Computed values

* Na2Te in Fm-3m, -3% uniaxial deformation along [001]: PBE V/N 32.3 A^3/atom [expt.: unstrained Na2Te (Fm-3m): volume 32.60 Å³/atom (diffraction)]
* rock-salt RbBr, P = 1.5 GPa: PET-OMAD-S (machine-learned potential) V/N 36.7 A^3/atom [expt.: RbBr (Fm-3m) at ambient pressure: volume 40.65 Å³/atom (diffraction)]
* SnAuLa in P6_3mc: PBEsol V/N 25.2 A^3/atom
* rock-salt CaTe, P = 1 GPa: LDA V/N 29.6 A^3/atom [expt.: CaTe (Fm-3m) at ambient pressure: volume 31.93 Å³/atom (diffraction)]